First-principles data

Fe₅Pt [Cmmm, No. 65]; r²SCAN; E_form -0.16 eV/atom
TaTi₃₅ [P6̄m2, No. 187]; r²SCAN; E_form 0.03 eV/atom
Ni₂PtV [P4/mmm, No. 123]; r²SCAN; E_form -0.32 eV/atom
Ag₃₂Sc₃₁Ti [Im3̄m, No. 229]; r²SCAN; E_form -0.25 eV/atom
monoclinic Li2ZrO3 [C2/c], no spin; r²SCAN; E_form -2.96 eV/atom; vs measured: Li2ZrO3 (C2/c): formation enthalpy -1777 kJ/mol (298.15 K, isoperibol solution calorimetry)
MnO₄Zn₂ [Pbam, No. 55]; r²SCAN; E_form -1.76 eV/atom
Al₂GeSe [P4̄m2, No. 115]; r²SCAN+rVV10; E_form -0.41 eV/atom
Mo₁₀Na₆O₃₃ [P1̄, No. 2]; r²SCAN; E_form -2.14 eV/atom
CdMg₆O₈Zn [P4/mmm, No. 123]; r²SCAN; E_form -2.51 eV/atom
CuSc₃ [Pnma, No. 62]; r²SCAN; E_form -0.13 eV/atom
Ba₈H₂OSb₄ [I4/mmm, No. 139]; r²SCAN+rVV10; E_form -1.44 eV/atom
CdMg₂O₃ [P3̄m1, No. 164]; r²SCAN+rVV10; E_form -2.40 eV/atom